1. Ni3Ge2 (space group R-3m): r2SCAN+DMFT at 600 K with a fixed double counting, paramagnetic paramagnet's gap by DMFT 0.0 eV, mass enhancement by DMFT 1.29, electronic heat capacity coefficient γ by DMFT, per formula unit 8.9 mJ/(mol K²), largest instantaneous local moment along one axis by DMFT 0.99 μB, paramagnet's largest lasting local moment along one axis by DMFT 0.06 μB
2. rhombohedral Co1 Sn1 (space group #166), double counting: fixed, bands: pbesol, kelvin: 600: PBEsol+DMFT at 600 K with a fixed double counting, paramagnetic paramagnet's gap by DMFT 0.0 eV, mass enhancement by DMFT 1.86, electronic heat capacity coefficient γ by DMFT, per formula unit 12.3 mJ/(mol K²), paramagnet's largest lasting local moment along one axis by DMFT 0.68 μB, largest instantaneous local moment along one axis by DMFT 1.54 μB; vs experiment: Co1 Sn1 (P6/mmm): band gap = 0 eV (metallic, no gap)
3. tetragonal Co6 Ni1 Ta1 (space group #123), double counting: fixed, bands: pbesol, kelvin: 600: PBEsol+DMFT at 600 K with a fixed double counting, paramagnetic paramagnet's gap by DMFT 0.0 eV, mass enhancement by DMFT 2.01, electronic heat capacity coefficient γ by DMFT, per formula unit 101.8 mJ/(mol K²), paramagnet's largest lasting local moment along one axis by DMFT 1.03 μB, largest instantaneous local moment along one axis by DMFT 1.69 μB
4. tetragonal Cr1 Hf4 Mn1 N6 Nb2 (space group #99), double counting: following, bands: pbesol, kelvin: 600: PBEsol+DMFT at 600 K, paramagnetic paramagnet's gap by DMFT 0.0 eV, lasting local moment by DMFT 1.84 μB, instantaneous local moment by DMFT 2.57 μB
5. orthorhombic N1 Ti3 Zn1 (space group #63): PBEsol+DMFT at 600 K with a fixed double counting, paramagnetic paramagnet's gap by DMFT 0.0 eV, mass enhancement by DMFT 1.18, electronic heat capacity coefficient γ by DMFT, per formula unit 11.1 mJ/(mol K²), largest instantaneous local moment along one axis by DMFT 1.62 μB, paramagnet's largest lasting local moment along one axis by DMFT 0.15 μB
6. cubic C1 Mn3 Mo1 (space group #221), double counting: fixed, bands: r2scan, kelvin: 600: r2SCAN+DMFT at 600 K with a fixed double counting, paramagnetic paramagnet's gap by DMFT 0.0 eV, mass enhancement by DMFT 1.46, electronic heat capacity coefficient γ by DMFT, per formula unit 7.7 mJ/(mol K²), paramagnet's largest lasting local moment along one axis by DMFT 0.23 μB, largest instantaneous local moment along one axis by DMFT 1.94 μB
7. rhombohedral Fe6 Sn1 (space group #166), double counting: fixed, bands: pbesol, kelvin: 600: PBEsol+DMFT at 600 K with a fixed double counting, paramagnetic paramagnet's gap by DMFT 0.0 eV, paramagnet's largest lasting local moment along one axis by DMFT 2.32 μB, largest instantaneous local moment along one axis by DMFT 2.62 μB
8. cubic Ga1 Mn4 V3 (space group #229), double counting: fixed, bands: pbesol, kelvin: 300: PBEsol+DMFT at 300 K with a fixed double counting, paramagnetic paramagnet's gap by DMFT 0.0 eV, mass enhancement by DMFT 2.27, electronic heat capacity coefficient γ by DMFT, per formula unit 70.5 mJ/(mol K²), paramagnet's largest lasting local moment along one axis by DMFT 0.68 μB, largest instantaneous local moment along one axis by DMFT 2.21 μB
9. beta-MnO2 (space group #136), double counting: following, bands: pbesol, kelvin: 600: PBEsol+DMFT at 600 K with no U on the anions, paramagnetic paramagnet's gap by DMFT 0.9 eV, paramagnet's largest lasting local moment along one axis by DMFT 2.78 μB, largest instantaneous local moment along one axis by DMFT 3.03 μB; vs experiment: MnO2 (P42/mnm): band gap = 0.26 eV (powder)
10. orthorhombic Ca3 Co2 La1 N4 Ni2 (space group #35), double counting: fixed, bands: r2scan, kelvin: 600: r2SCAN+DMFT at 600 K with a fixed double counting, paramagnetic paramagnet's gap by DMFT 0.0 eV, paramagnet's largest lasting local moment along one axis by DMFT 0.94 μB, largest instantaneous local moment along one axis by DMFT 1.61 μB
11. Fe2P-type Mn2P (space group #189), double counting: fixed, kelvin: 600: r2SCAN+DMFT at 600 K with a fixed double counting, paramagnetic paramagnet's gap by DMFT 0.0 eV, largest instantaneous local moment along one axis by DMFT 3.09 μB; vs experiment: Mn2P (P-62m): band gap = 0 eV (a metal, no gap)
12. Ti3MoMn4 (space group Im-3m), double counting: fixed, bands: pbesol, kelvin: 600: PBEsol+DMFT at 600 K with a fixed double counting, paramagnetic paramagnet's gap by DMFT 0.0 eV, mass enhancement by DMFT 1.34, electronic heat capacity coefficient γ by DMFT, per formula unit 18.6 mJ/(mol K²), paramagnet's largest lasting local moment along one axis by DMFT 0.29 μB, largest instantaneous local moment along one axis by DMFT 1.92 μB
13. cubic Co1 Fe1 Ge1 Ti1 (space group #216), double counting: fixed, bands: r2scan, kelvin: 600: r2SCAN+DMFT at 600 K with a fixed double counting, paramagnetic paramagnet's gap by DMFT 0.0 eV, paramagnet's largest lasting local moment along one axis by DMFT 0.66 μB, largest instantaneous local moment along one axis by DMFT 1.73 μB
14. tetragonal H1 Mn1 Ti1 (space group #129), double counting: fixed, bands: r2scan, kelvin: 600: r2SCAN+DMFT at 600 K with a fixed double counting, paramagnetic paramagnet's gap by DMFT 0.0 eV, paramagnet's largest lasting local moment along one axis by DMFT 1.76 μB, largest instantaneous local moment along one axis by DMFT 2.65 μB
15. trigonal Sb1 Ti1 V1 (space group #164), double counting: fixed, bands: pbesol, kelvin: 600: PBEsol+DMFT at 600 K with a fixed double counting, paramagnetic paramagnet's gap by DMFT 0.0 eV, mass enhancement by DMFT 2.62, electronic heat capacity coefficient γ by DMFT, per formula unit 35.2 mJ/(mol K²), paramagnet's largest lasting local moment along one axis by DMFT 1.58 μB, largest instantaneous local moment along one axis by DMFT 2.46 μB
16. cubic Mn1 Mo1 (space group #227), double counting: fixed, bands: r2scan, kelvin: 600: r2SCAN+DMFT at 600 K with a fixed double counting, paramagnetic paramagnet's gap by DMFT 0.0 eV, paramagnet's largest lasting local moment along one axis by DMFT 1.17 μB, largest instantaneous local moment along one axis by DMFT 2.29 μB